Computed values

Within PBE0, corundum-type dirhodium trioxide (remark: without LO-TO splitting) is found to have a top optical phonon of 675 cm-1. Within r²SCAN+rVV10, the (001) dipotassium tritelluride surface (Cmc2$_1$) is found to have a surface energy of 0.28 J/m2. Ba3(AsO4)2 (R-3m) (temperature: 300) was studied in Boltzmann equation in PET-MAD, on a structure that the potential relaxed and DFT didn't, where its share of the lattice thermal conductivity that is tunnelling between modes at 300 K by the Boltzmann equation in a learned potential equals 16.43 %, its share of the heat-carrying phonons' scattering that is by four-phonon collisions at 300 K by the Boltzmann equation in a learned potential equals 21.0 %, its free path beyond which half of the heat is carried at 300 K by the Boltzmann equation in a learned potential equals 6.9 nm, its lattice thermal conductivity along a at 300 K by the Boltzmann equation in a learned potential equals 1.50 W/(m K), its lattice thermal conductivity along b at 300 K by the Boltzmann equation in a learned potential equals 1.50 W/(m K) and its lattice thermal conductivity along c at 300 K by the Boltzmann equation in a learned potential equals 2.07 W/(m K). Within r²SCAN+rVV10, Cs$_3$Te$_2$Se$_2$ (P$\bar{1}$) is found to have a bulk modulus of 13 GPa. Within Boltzmann equation in r²SCAN+rVV10, BeAl$_2$SiN$_4$ (Pc) (temperature: 300) is found to have a mean lattice thermal conductivity at 300 K by the Boltzmann equation in r2SCAN of 120.10 W/(m K), a lattice thermal conductivity in its worst direction at 300 K by the Boltzmann equation in r2SCAN of 105.95 W/(m K), a ratio of the best direction's lattice thermal conductivity to the worst's at 300 K by the Boltzmann equation in r2SCAN of 1.21, a mean width of the phonons, as a share of their frequency, at 300 K by the Boltzmann equation in r2SCAN of 0.21 % and a share of the lattice thermal conductivity that is tunnelling between modes at 300 K by the Boltzmann equation in r2SCAN of 0.16 %. Within Boltzmann equation in r²SCAN+rVV10, ZrSnTe$_4$ (Cmc2$_1$) is found to have a share of the lattice thermal conductivity that is tunnelling between modes at 300 K by the Boltzmann equation in r2SCAN of 1.91 %, a ratio of the best direction's lattice thermal conductivity to the worst's at 300 K by the Boltzmann equation in r2SCAN of 7.20, a lattice thermal conductivity in its worst direction at 300 K by the Boltzmann equation in r2SCAN of 0.83 W/(m K) and a mean width of the phonons, as a share of their frequency, at 300 K by the Boltzmann equation in r2SCAN of 1.71 %. Zr$_4$CoN$_2$ (Cmcm) was studied in r²SCAN, harmonic, where its top of the phonon spectrum by r2SCAN equals 493 cm⁻¹, its lowest phonon among the waves that double the cell (negative if imaginary) by r2SCAN equals 51 cm⁻¹, its ratio of the lowest phonon gap's upper edge to its lower (1 if there is no gap) by r2SCAN equals 1.59 and its harmonic heat capacity per volume at 298 K by r2SCAN equals 2.377 MJ/(m³·K). Within r²SCAN, the (021) Ba$_2$Zn$_3$In$_5$ surface (Ibam) is found to have a surface energy of 0.71 J/m2. Within r²SCAN, CaMn2Bi2 (P-3m1) is found to have a bulk modulus of 42 GPa. As measured, CaMn2Bi2 (P-3m1) has a bulk modulus of 38.6 GPa (trigonal La2O3-type, single crystal, 296 K, single-crystal XRD compression curve). Within r²SCANh, ilmenite AgSbO3 (R-3) is found to have a theoretical least direct gap of 1.65 eV, a density of 6.72 g/cm³ and an energy above competing phases of 24 meV/atom. Measurements on AgSbO3 (Fd-3m) find a band gap of 2.3 eV (powder, spectroscopic ellipsometry). Within r²SCAN, LiSc$_2$Os (Fm$\bar{3}$m) is found to have a volume of 17.3 Å³/atom. Within r²SCAN, harmonic, Ni$_4$AlSi$_3$ (Pm) is found to have a lowest optical phonon at Γ (negative if imaginary) by r2SCAN of 144 cm⁻¹, a highest phonon at Γ without the LO shift by r2SCAN of 429 cm⁻¹, a lowest phonon among the waves that double the cell (negative if imaginary) by r2SCAN of 57 cm⁻¹, a most imaginary phonon (negative, or 0 if there is none) by r2SCAN of 0 cm⁻¹, a top of the phonon spectrum by r2SCAN of 429 cm⁻¹ and a mean phonon frequency by r2SCAN of 256 cm⁻¹. Within optB86b-vdW, monoclinic niobium(IV) telluride (C2/m) is found to have an energy of formation of -0.46 eV/atom. GaZr$_4$N$_3$ (P6$_3$/mmc) was studied in r²SCAN, where its net moment equals 0.00 μB/atom. TiVPbC (P-3m1) was studied in linear response in PBEsol, where its electron-phonon coupling λ equals 0.36. Within r²SCAN, reidite (ZrSiO4) (I41/a) is found to have a density of 5.15 g/cm³, an energy above competing phases of 69 meV/atom and a cohesive energy of 6.97 eV/atom. When ZrSiO4 (I41/a) is measured, the density is 5.19 g/cm³ (scheelite type). Within r²SCAN+rVV10, RbCeCuSe3 (Cmcm) is found to have a net moment of 0.00 μB/atom. laihunite (Fe$_3$Si$_2$O$_8$) was studied in r²SCAN+U, where its volume equals 11.0 Å³/atom. La$_2$Ni$_3$Ga (R$\bar{3}$m) was studied in r²SCAN, where its density equals 8.25 g/cm³, its energy above competing phases equals 122 meV/atom, its cohesive energy equals 4.43 eV/atom and its states at Fermi level equals 1.00 per eV per atom. magnesium monoxide (F$\bar{4}$3m) was studied in Boltzmann equation in the hybrid HSE06, where its share of the lattice thermal conductivity that is tunnelling between modes at 300 K by the Boltzmann equation in HSE06 equals 1.00 %, its ratio of the best direction's lattice thermal conductivity to the worst's at 300 K by the Boltzmann equation in HSE06 equals 1.00, its lattice thermal conductivity in its worst direction at 300 K by the Boltzmann equation in HSE06 equals 122.92 W/(m K), its mean width of the phonons, as a share of their frequency, at 300 K by the Boltzmann equation in HSE06 equals 0.40 % and its mean lattice thermal conductivity in HSE06 at 300 K equals 122.9 W/(m K). Measurements on MgO (cubic, Fm-3m) find a thermal conductivity of 37.7 W/(m K) (311 K). Within r²SCAN+rVV10, Sn$_2$TeS (P2$_1$/m) is found to have a net moment of 0.00 μB/atom. Within r²SCAN, lead metagermanate (R$\bar{3}$) is found to have a shear modulus of 23 GPa and a Young's modulus of 57 GPa. 10H-zinc monosulfide (P6$_3$mc) was studied in r²SCAN, where its density equals 4.13 g/cm³, its energy above competing phases equals -599 meV/atom and its cohesive energy equals 3.19 eV/atom. In the lab, ZnS (phase not stated) shows a density of 4.075 g/cm³ and a cohesive energy of 615.51 kJ/mol (enthalpy of atomisation at 298.15 K). Within r²SCAN, CaGa$_2$N$_2$ (R$\bar{3}$m) is found to have a volume of 13.2 Å³/atom.